1. FeBr2 (Pnma): r2SCAN+U+rVV10 max. atomic moment 3.62 μ_B, magnetic polarization J 0.00 T, magnetic energy difference ΔE = E_other − EFM (lowest-energy other order) -20.7 meV per magnetic atom; vs experiment: FeBr2 (P-3m1): saturation moment per atom = 1.416 μB (in a saturating field, 4.2 K, magnetization above the metamagnetic transition at 3.15 T); FeBr2 (hexagonal, P-3m1): ordered moment = 4.4 μB (for Fe, neutron diffraction)